[BEEF-vdW] MnRh2Ga (space group Fm-3m), +1.5% uniaxial strain along [001]: volume = 14.1 Å³ per atom
[PET-MAD-S 1.6 (machine-learned potential)] Cs2Mg2PAs (space group P4mm): volume = 29.9 Å³ per atom
[vdW-DF3-opt1] Cd3SnS4 (space group P4/mmm): density of states within about 0.2 eV of the Fermi level = 0.139 states/eV per atom
[PBEsol on HSE06 bands + SOC] B20 OsSi: hole mobility at 300 K (mean over directions) = 107.5 cm²/(V s)
[rVV10] VO2 (space group P63mc): magnetic moment = 0.33 μB per atom
[PET-OMat-S (machine-learned potential)] CaAlNbIr2 (space group I-4m2): lowest optical phonon at the zone centre (negative if imaginary) = 114.6 cm⁻¹
[HSE06 hybrid DFT] InGa2Sb3 (space group I-4m2): theoretical smallest direct gap = 0.484 eV
[DFT (PBEsol)] TaVTi4Ga2 (space group I4/mmm), -1% biaxial strain in the (001) plane: volume = 15.4 Å³ per atom
[optB88-vdW] ZrMoSe3Te (space group P3m1), at 4 GPa: volume = 22.8 Å³ per atom
[optPBE-vdW] WSeTe (space group C2/m), -3% biaxial strain in the (100) plane: density of states within about 0.2 eV of the Fermi level = 0.306 states/eV per atom, energy relative to the unstrained cell = 26.87 meV/atom, mean in-plane stress, positive in tension = -5.667 GPa
[r2SCAN meta-GGA] NaLiSe (space group P4/nmm) (remark: doubtful): hole mass (harmonic mean over directions) = 0.664 m_e
[r2SCAN meta-GGA] Cs2SnHgBr6 (space group R-3), +3.6% biaxial strain in the (0001) plane, other dimensions held: energy relative to the unstrained cell = 15.06 meV/atom, mean in-plane stress, positive in tension = 1.673 GPa
[r2SCAN meta-GGA] Co3NiF4Br4 (space group Cm) (remark: doubtful: it includes the strain energy of another functional's geometry): energy of mixing from CoFBr and NiFBr in the P21/m structure = 1.910 meV/atom
[evGW0@r2SCAN] AgInTe2 (space group I-42m), -1% biaxial strain in the (110) plane: theoretical band gap = 1.89 eV; vs experiment: unstrained AgInTe2 (I-42d): band gap = 1.03 eV
[TASK] KLi2Bi (space group R-3m): hole mass (harmonic mean over directions) = 0.343 m_e
[r2SCAN+D3(BJ)] ZrSn2S4Se2 (space group P3m1), +3% uniaxial strain along [11-20]: lattice constant a = 3.719 Å, lattice constant c = 17.87 Å, density = 4.686 g/cm³, mean distance to the nearest neighbour = 2.584 Å, shortest distance from Se to its first shell of neighbours = 2.662 Å, longest distance from Se to its first shell of neighbours = 2.711 Å
[HSE06 hybrid DFT] Zr3RuZn2 (space group P4/mmm) (remark: without LO-TO splitting): highest zone-center phonon = 235 cm⁻¹
[DFT (PBEsol)] Zn2SiTe4 (space group I-42m): elastic Debye temperature = 200.2 K
[DFT (PBEsol)] CoPtNi2 (space group P4/mmm): density of states within about 0.2 eV of the Fermi level = 1.411 states/eV per atom, mean Fermi velocity = 2.699 10⁵ m/s, spin polarisation near the Fermi level = -69.55 %, shear modulus (Hill average) = 113.0 GPa, Young's modulus (Hill average) = 292.7 GPa, elastic constant C11 = 340.3 GPa
[PET-OMAD-S+D3(BJ) (machine-learned potential)] BiSbSeTe2 (space group P2/m), -1.5% uniaxial strain along [010] (remark: without LO-TO splitting): highest zone-center phonon = 167 cm⁻¹
[MVS] MgGeN2O8 (space group C2/m): theoretical smallest direct gap = 2.848 eV
[r2SCAN meta-GGA] ZrTiCo2Cu2In2 (space group P-4m2), -1.6% biaxial strain in the (110) plane: lattice constant a = 4.391 Å, lattice constant c = 6.147 Å, density = 8.603 g/cm³, mean distance to the nearest neighbour = 2.653 Å, shortest distance from In to its first shell of neighbours = 2.625 Å, longest distance from In to its first shell of neighbours = 3.163 Å
[r2SCAN-L] BaCuAl2 (space group R-3m): density of states within about 0.2 eV of the Fermi level = 0.764 states/eV per atom, mean Fermi velocity = 4.196 10⁵ m/s
[r2SCAN meta-GGA] SrPdRhGe2 (space group I-4m2): volume = 19.4 Å³ per atom